First-principles data

Task: estimate the hybrid DFT (HSE06) result for RbGeCl3 (space group Pmn21) (remark: doubtful: two programs disagree under PBEsol).
Answer: lattice parameter b 9.708 angstrom

Q: What does DFT (r2SCAN) give for PdAu5Ni4 (space group Cmmm) (remark: doubtful: two programs disagree under PBEsol)?
A: The lattice parameter b is 18.53 angstrom.

Q: What does DFT (r2SCAN) give for Sr2Ni6Sn (space group C2/m)?
A: The lattice parameter b is 5.557 angstrom, the volumetric mass density is 7.110 g cm⁻³, the average distance from each atom to its closest neighbor is 2.521 angstrom and the interaxial angle β in the conventional cell is 104.7 deg.

Task: estimate the r2SCAN+D3(BJ) result for SiH2F2 (space group C2/c).
Answer: lattice parameter b 4.102 angstrom, c 7.798 angstrom, volumetric mass density 1.858 g cm⁻³, average distance from each atom to its closest neighbor 1.518 angstrom and interaxial angle β in the conventional cell 116.7 deg

Task: estimate the hybrid DFT (HSE06) result for Pb3SnS4 (space group C2/c) (-1.5% uniaxial strain along [001]).
Answer: lattice parameter b 8.418 angstrom, c 7.151 angstrom, volumetric mass density 6.958 g cm⁻³, average distance from each atom to its closest neighbor 2.924 angstrom and strain averaged over the two transverse directions 0.462 %

Q: What does r2SCAN+D3(BJ) give for C3Te2 (space group Cmce)?
A: The lattice parameter b is 5.902 angstrom, the c is 13.42 angstrom, the volumetric mass density is 3.739 g cm⁻³, the average distance from each atom to its closest neighbor is 1.530 angstrom, the minimum first-shell distance around C is 1.276 angstrom and the maximum first-shell C–neighbour separation r_max is 1.276 angstrom.

Task: estimate the DFT (r2SCAN) result for Au7Ag2In2 (space group C2/m).
Answer: lattice parameter b 9.816 angstrom, volumetric mass density 14.26 g cm⁻³, average distance from each atom to its closest neighbor 2.774 angstrom, interaxial angle β in the conventional cell 118.5 deg and minimum first-shell distance around Au 2.737 angstrom

Q: What does rVV10 give for C6H9N3S2 (space group P21) (remark: doubtful)?
A: The lattice parameter b is 7.413 angstrom.

Task: estimate the HSE06+D3 result for C6H8N2O4S (space group P21/m) (remark: doubtful: two programs disagree under rVV10).
Answer: lattice parameter b 6.486 angstrom

Q: What does DFT (r2SCAN) give for BaIrIn2 (space group Cmcm) (3 GPa) (remark: doubtful)?
A: The lattice parameter b is 11.15 angstrom and the maximum first-shell Ir–neighbour separation r_max is 3.387 angstrom.
Experimentally, BaIrIn2 (Cmcm) has a = 4.433, b = 11.513, c = 8.06 Å (diffraction, on the paper's own axes).

Task: estimate the r2SCAN+D3(BJ) result for C8H7NO2 (space group P21).
Answer: lattice parameter b 6.941 angstrom, c 11.76 angstrom, volumetric mass density 1.459 g cm⁻³, average distance from each atom to its closest neighbor 1.131 angstrom, interaxial angle β in the conventional cell 97.87 deg and minimum first-shell distance around O 1.225 angstrom

Task: estimate the rVV10 result for C26H28N4O2 (space group P21/c) (remark: doubtful).
Answer: lattice parameter b 16.49 angstrom
In experiments on C26H28N4O2 (P21/c), b = 17.08 Å (single crystal, 243 K, single-crystal X-ray diffraction, on the paper's own axes).

Task: estimate the r2SCAN+D3(BJ) result for C14H8ClNO2 (space group P212121) (remark: doubtful: two programs disagree under rVV10).
Answer: lattice parameter b 7.393 angstrom
Measurements on it find a = 6.819, b = 7.706, c = 21.749 Å (294 K, diffraction, on the paper's own axes).

Task: estimate the DFT (r2SCAN) result for Ga2S3 (space group Cm) (uniaxial strain ε = +0.8% along [001]).
Answer: lattice parameter b 3.674 angstrom, c 9.047 angstrom, volumetric mass density 3.237 g cm⁻³, average distance from each atom to its closest neighbor 2.240 angstrom, minimum first-shell distance around Ga 2.185 angstrom and maximum first-shell Ga–neighbour separation r_max 2.376 angstrom
In the lab, unstrained Ga2S3 (α) shows a density of 3.65 g/cm³.

Task: estimate the r2SCAN+D3(BJ) result for C2H9N5O7 (space group P-1).
Answer: lattice parameter b 9.040 angstrom, c 12.55 angstrom, volumetric mass density 1.885 g cm⁻³ and average distance from each atom to its closest neighbor 1.135 angstrom
In the lab, C2H9N5O7 (P-1) shows a = 3.713, b = 9.097, c = 12.626 Å (single crystal, 173 K, single-crystal X-ray diffraction, on the paper's own axes).

Q: What does r2SCAN+D3(BJ) give for HfTe5 (space group Cmcm) (uniaxial strain ε = +3% along [001]) (remark: doubtful)?
A: The lattice parameter b is 14.70 angstrom.
Experiment gives HfTe5 (Cmcm) a = 3.971, b = 14.499, c = 13.729 Å (295 K, powder diffraction, on the paper's own axes).

Task: estimate the r2SCAN+rVV10 result for beta-SnSe (space group Cmcm) (ε_biax = +1.5% in the (001) plane) (remark: doubtful).
Answer: lattice parameter b 11.97 angstrom

Q: What does DFT (PBEsol) give for Cu2Ir (space group Cmcm) (remark: doubtful)?
A: The lattice parameter b is 13.53 angstrom.

Task: estimate the HSE06+D3 result for C6N4 (space group P21/c) (remark: doubtful: two programs disagree under rVV10).
Answer: lattice parameter b 6.143 angstrom
In experiments on it, b = 6.21 Å (295 K, X-ray diffraction, on the paper's own axes).

Q: What does HSE06+D3 give for C4H5F3O3 (space group P-1) (remark: doubtful: two programs disagree under rVV10)?
A: The lattice parameter b is 5.961 angstrom and the c is 9.476 angstrom.
Measurements on it find a = 5.863, b = 5.987, c = 9.609 Å (single crystal, 100 K, single-crystal X-ray diffraction, on the paper's own axes).

Task: estimate the HSE06+D3 result for HgCl2 (space group Pnma) (ε_biax = +4.5% in the (100) plane) (remark: doubtful: two programs disagree under rev-vdW-DF2).
Answer: lattice parameter b 6.453 angstrom
In experiments on HgCl2 (Pnma), a = 12.735, b = 5.963, c = 4.325 Å (diffraction, on the paper's own axes).

Task: estimate the DFT (r2SCAN) result for Cs2HfF4Br2 (space group C2/m) (+3% biaxial strain in the (001) plane).
Answer: lattice parameter b 6.608 angstrom, c 5.374 angstrom, volumetric mass density 4.288 g cm⁻³, average distance from each atom to its closest neighbor 2.366 angstrom and ε_⊥ (normal to the (001) plane) -2.478 %

Task: estimate the r2SCAN+D3(BJ) result for C22H4F8O2 (space group P-1) (remark: doubtful: two programs disagree under rVV10).
Answer: lattice parameter b 5.397 angstrom
Measurements on it find a = 4.894, b = 5.627, c = 14.684 Å (single crystal, 296 K, single-crystal X-ray diffraction, on the paper's own axes).

Q: What does DFT (r2SCAN) give for Sr2Bi2S7 (space group Imma)?
A: The lattice parameter b is 10.89 angstrom, the c is 10.35 angstrom, the volumetric mass density is 4.628 g cm⁻³ and the average distance from each atom to its closest neighbor is 2.672 angstrom.

Task: estimate the r2SCAN+D3(BJ) result for PdO2F5 (space group P1) (remark: doubtful: two programs disagree under rev-vdW-DF2).
Answer: lattice parameter b 4.772 angstrom, minimum first-shell distance around O 1.165 angstrom and maximum first-shell O–neighbour separation r_max 1.165 angstrom